Simulation summary

We ran r2SCAN on monoclinic ScYGe$_2$O$_7$ in C2 (-1.6% biaxial strain parallel to (001)) and found that its volume is 13 Å³/atom.

When tetragonal AuTiZr$_2$ in P4$_2$/mmc is calculated with PET-MAD-S 1.6 (machine-learned potential), the volume is 20 Å³/atom.

When orthorhombic VSnHf$_2$O$_8$ in Cmm2 is calculated with LAK, the largest spin moment on one atom is 1.003 μB.

When Rb2AgRhH6 in P-3m1 (-1.5% biaxial strain in the (0001) plane) is calculated with mBEEF, the volume is 16 Å³/atom.

When hexagonal diamond Si in P6$_3$/mmc (+2% biaxial (11-20) strain at constant perpendicular cell length) is calculated with PBEsol, the lowest optical phonon at the zone centre (negative if imaginary) is 102.8 cm⁻¹.

We ran r2SCAN0 on monoclinic VAlGaInAs$_4$ in Pm (+2.4% [100] uniaxial strain, lateral dimensions fixed) and found that its largest spin moment on one atom is 2.030 μB, its energy relative to the unstrained cell is 5.179 meV/atom and its uniaxial stress, positive in tension is 2.820 GPa.

When orthorhombic Ga$_3$Au$_6$Nb$_2$Ta in Cmmm is calculated with r2SCAN, the density is 14.23 g/cm³, the mean distance to the nearest neighbour is 2.839 Å, the lattice constant a is 4.207 Å, the lattice constant b is 12.60 Å, the lattice constant c is 7.742 Å and the mean distance from Nb to its 12 nearest neighbours is 2.913 Å.

When Lu2TeSeH2 in P-6m2 is calculated with LDA, the formation energy is -1.3 eV/atom.

We ran r2SCAN+D3(BJ)-ATM on orthorhombic PtNaPS$_2$O$_2$ in Ima2 (remark: doubtful: the cell and its end members may not have kept one structure) and found that its energy of mixing from NaPtPS4 and NaPtPO4 in the I4/mcm structure is 40.10 meV/atom.

When trigonal Ti$_3$C$_2$N in P-3m1 (using the Zr$_3$C$_2$N cell parameters) is calculated with r2SCAN-L, the density of states within about 0.2 eV of the Fermi level is 0.321 states/eV per atom.

We ran PBEsol on cubic ZnAgHfMg in F-43m and found that its bulk modulus is 102 GPa.

We ran PBEsol on rhombohedral Li$_2$PdBa in R-3m and found that its formation energy is -0.2 eV/atom.

When RbTaSBr4 in C2 is calculated with r2SCAN+D3(BJ), the lattice constant a is 12.06 Å, the lattice constant b is 5.219 Å, the lattice constant c is 7.333 Å, the density is 4.736 g/cm³, the mean distance to the nearest neighbour is 2.573 Å and the β of the conventional cell is 110.1 °.

When monoclinic Al$_8$CdCaO$_{14}$ in C2 (ε_[010] = -0.75%, uniaxial) is calculated with r2SCAN, the lowest optical phonon at the zone centre (negative if imaginary) is 100.7 cm⁻¹, the mean electronic relative permittivity is 2.777 and the long-wavelength refractive index (mean over directions) is 1.666.

When monoclinic Zn$_3$SO$_2$ in Pm is calculated with SCAN (remark: doubtful: it includes the strain energy of another functional's geometry), the energy of mixing from ZnO and ZnS in the R3m structure is 102.5 meV/atom.

We ran HSE06 on rhombohedral Na$_5$NCl$_2$ in R-3m (remark: doubtful: it includes the strain energy of another functional's geometry) and found that its formation energy is -0.8 eV/atom.

When tetragonal AlZnPdRh in P4mm (ε_[110] = +1.5%, uniaxial) is calculated with SOGGA, the density of states within about 0.2 eV of the Fermi level is 0.287 states/eV per atom, the mean Fermi velocity is 6.170 10⁵ m/s, the energy relative to the unstrained cell is 2.163 meV/atom and the uniaxial stress, positive in tension is 3.591 GPa.

We ran SevenNet-0 (machine-learned potential) on SrLaAg2Ga2 in P-3m1 (remark: without LO-TO splitting) and found that its highest zone-center phonon is 130 cm-1.

When tetragonal AgCuBeGeS$_4$ in I-4 is calculated with PET-MAD-S 1.6 (machine-learned potential), the lowest optical phonon at the zone centre (negative if imaginary) is 68.81 cm⁻¹.

We ran AM05 on orthorhombic Si$_4$CGe$_3$ in Amm2 and found that its density of states within about 0.2 eV of the Fermi level is 0.076 states/eV per atom.

When tetragonal Ni$_2$CdSi$_2$ in I4/mmm is calculated with PET-OMat-S (machine-learned potential) (remark: without LO-TO splitting), the highest zone-center phonon is 466 cm-1.

We ran optB88-vdW on WMoSe3Te in P3m1 and found that its calculated smallest direct gap is 1.227 eV.

We ran rev-vdW-DF2 on cubic TaC (+1.6% biaxial strain parallel to (110)) and found that its volume is 11 Å³/atom. In the lab, unstrained TaC (Fm-3m) shows a volume of 11.04 Å³/atom (diffraction).

We ran PBEsol on tetragonal Zn$_2$LiRu in P4/mmm and found that its lowest optical phonon at the zone centre (negative if imaginary) is 110.4 cm⁻¹, its resistivity from phonons at 300 K (in the basal plane) is 6.231 μΩ cm, its resistivity from phonons at 300 K (along c) is 10.72 μΩ cm, its electron-phonon coupling constant λ is 0.215 and its electrons' mean free path at 300 K is 15.00 nm.

When rhombohedral Sn$_2$Mg$_3$Se$_5$ in R-3m is calculated with r2SCAN+D3(BJ)-ATM, the formation energy is -1.0 eV/atom.

We ran PET-OMat-S (machine-learned potential) on tetragonal NiFe$_2$Mn in I4/mmm (+1% biaxial strain parallel to (001)) (remark: without LO-TO splitting) and found that its highest zone-center phonon is 262 cm-1.

When tetragonal Ti$_2$GeAsTe$_2$ in P-4m2 (using the Ti$_2$SiAsTe$_2$ cell parameters) is calculated with LDA, the density of states within about 0.2 eV of the Fermi level is 0.387 states/eV per atom.

We ran optPBE-vdW on orthorhombic P$_2$Te$_5$ in Fdd2 (remark: doubtful: it relaxed to a cell whose proportions differ from the given one's by over 8%) and found that its hole mass (harmonic mean over directions) is 1.035 m_e.

When orthorhombic Cu$_2$NiSc$_3$ in Cmmm (+3% biaxial strain parallel to (001)) is calculated with r2SCAN+rVV10, the volume is 17 Å³/atom.

When tetragonal IrCrTa$_2$ in P4/mmm (under 8 GPa pressure) is calculated with MACE-MPA-0 (machine-learned potential) (remark: without LO-TO splitting), the highest zone-center phonon is 209 cm-1.

We ran r2SCAN on ZrZnInAl in Pmmm and found that its resistivity at 300 K is 8 μΩ cm.

We ran MACE-MPA-0 (machine-learned potential) on Zr4B2TeSe in P-6m2 and found that its volume is 18 Å³/atom.